Computed values

Crystal	Symmetry	Case	Theory	Remark	Result	measured
Ge₅Si₃	P-43m, cubic	-	DFT (LDA)	-	K_0 83 GPa	-
Ge₂MoSi₂W	Cmmm, orthorhombic	-	PET-OMAD-S (machine-learned potential)	-	volume per atom 14 Å^3/atom	-
PtSSe	-	2D sheet	DFT-PBEsol	doubtful	E_vac − E_CBM 4.1 eV	-
lautite (CuAsS)	Pnma	(100) surface, 16.9 Å film	DFT-PBEsol	-	electron work function 4.3 eV	-
sodium tetrasulfide	I-42d, tetragonal	neutral S vacancy (V_{S}) (2-fold site), in the sodium-rich limit, using a cell of 24 atoms	DFT-r2SCAN	doubtful: it includes the strain energy of another functional's geometry	formation energy -0.4 eV	-
CoAsP	P21	-	PET-OMat-S (machine-learned potential)	-	enthalpy of formation -0.4 eV per atom	-
ilmenite-type lithium metaarsenate	-	O-site P (P_{O}), 1 out of 24	DFT-PBEsol	-	net μ_spin per cell 1 Bohr magnetons; largest on-site spin moment 0.374 Bohr magnetons	-
MoN₄Ti₄V₃	Pmm2, orthorhombic	N-site S (S_{N}) (site 2 of 4), dopant: S, 25%	LDA (VWN)	-	average DOS within approximately ±0.4 eV of the Fermi level 0.813 states/eV per atom	-
IrO2	Pa-3	Fe substituting for Ir, 1 in 8	DFT-PBEsol	-	average DOS within approximately ±0.4 eV of the Fermi level 0.588 states/eV per atom; spin polarization ratio near the Fermi energy 2.48 %; net μ_spin per cell 2.273 Bohr magnetons; largest on-site spin moment 1.331 Bohr magnetons	-
CoGeIrSi	P2₁, monoclinic	-	DFT-r2SCAN	-	cell parameter a 4.592 angstrom; unit cell dimension b 4.724 angstrom; c 4.756 angstrom; theoretical density 11.33 g cm⁻³; average distance from each atom to its closest neighbor 2.321 angstrom; angle β between the conventional lattice vectors a and c 91.24 deg	-
hexagonal silver oxide	-	-	SevenNet-l3i5 (machine-learned potential)	-	volume per atom 15 Å^3/atom	Ag2O (Pn-3m): volume = 17.50 Å³/atom (diffraction)
FeCoO4	-	sheet	DFT (LDA)	-	cell parameter a 2.752 angstrom; unit cell dimension b 4.768 angstrom; vertical distance between the top and bottom atoms 1.885 angstrom	-
Hf₃S₉SeZr₂	Cm, monoclinic	S-site As (As_{S}) (site 4 of 9), 1 out of 18	rVV10	-	calculated largest E_g near the Fermi energy 0.312 eV; calculated HOMO-LUMO energy gap ΔE_HL 0.000 eV	-
N₅Nb₃Ta₂(1 0 0) slab	C2, monoclinic	film thickness 15.5 Å	DFT-PBE	-	electron work function 3.2 eV	-
SnHfGe2	R3m	(11-20) surface, 4.3 Å film	DFT-PBE	doubtful: the cells may differ in a second way, such as a distortion that only some of them made, so their differences needn't come from the stated change	average DOS within approximately ±0.2 eV of the Fermi level 0.553 states/eV per atom	-
2H-SSeW	P6₃mc, hexagonal	-	r2SCAN+D3(BJ)	-	volume per atom 19 Å^3/atom	-
NbO₅V(0 1 0) slab	Cm, monoclinic	film thickness 7.4 Å	r2SCAN+rVV10	-	ionization energy 7.3 eV	-
rutile GeO2	P42/mnm	(100) surface, 8.9 Å film	DFT-PBEsol	-	average distance from each atom to its closest neighbor 1.863 angstrom; height difference between the highest and lowest nuclei in the film 8.625 angstrom; shortest interatomic distance 1.833 angstrom	-
Pt2Si3	P63/mmc	(0001) surface, 6.0 Å film	DFT-PBE	doubtful	average DOS within approximately ±0.2 eV of the Fermi level 0.363 states/eV per atom	-
cobalt monogermanide(1 1 0) slab	Pm-3m, cubic	film thickness 8.2 Å	AM05	-	net magnetic moment μ 0.1 μB per atom	-
Hf₄S₁₀Zr	C2/m, monoclinic	-	MACE-MPA-0+D3(BJ) (machine-learned potential)	-	K_0 46 GPa	-
BiSbSnTe₄	-	2D sheet	HSE06@PBE	-	calculated largest E_g near the Fermi energy 1.029 eV; calculated HOMO-LUMO energy gap ΔE_HL 1.029 eV	-
Mo4GaS8	F-43m	-	DFT-PBEsol	-	cell parameter a 9.665 angstrom; theoretical density 5.223 g cm⁻³; average distance from each atom to its closest neighbor 2.315 angstrom; shortest interatomic distance 2.280 angstrom	a = 9.73 Å (single crystal, X-ray diffraction)
Cs₃F₄Rb	Pm-3m, cubic	-	DFT-r2SCAN	-	K_0 27 GPa	-
Al₂HfO₆Pb(11-20) slab	P-3m1, trigonal	film thickness 7.0 Å	DFT-PBE	-	E_vac − E_CBM 2.9 eV	-
Al₃Rh(1 1 0) slab	P4/mmm, tetragonal	film thickness 6.1 Å	DFT-PBE	-	γ_surf 1.5 J/m^2	-
OSeZr(0 0 1) slab	P2₁3, cubic	film thickness 11.6 Å	DFT-PBEsol	-	γ_surf 1.3 J/m^2	-
silver(II,III) oxide(0 1 0) slab	P2₁/c, monoclinic	film thickness 9.2 Å	DFT-PBEsol	-	electron work function 6.1 eV	-
N₄NbTaZr₂	Pmm2, orthorhombic	-	PET-OMAD-S (machine-learned potential)	-	Voigt–Reuss–Hill shear modulus 149.1 GPa; Young's modulus (Voigt–Reuss–Hill average) 377.1 GPa; Poisson's ratio (Voigt–Reuss–Hill average) 0.265	-
HfMoN₂	P-6m2, hexagonal	Mo-site Cr (Cr_{Mo}), 1 out of 9	DFT-PBEsol	-	spin polarization ratio near the Fermi energy 6.95 %	-
Al₅Ba₅Pb	P-6m2, hexagonal	Al-site In (In_{Al}) (3-fold site), 1 out of 15	DFT-r2SCAN	-	⟨d_NN⟩ (dopant site, 3-fold coordination) 2.839 angstrom; lattice volume change on a per-atom basis 0.690 %	-
Ag₃Br₂I	P-3m1, trigonal	neutral Ag interstitial (Agᵢ), calculated in a cell of 24 atoms	WC	-	calculated largest E_g near the Fermi energy 0.303 eV; calculated HOMO-LUMO energy gap ΔE_HL 0.000 eV	-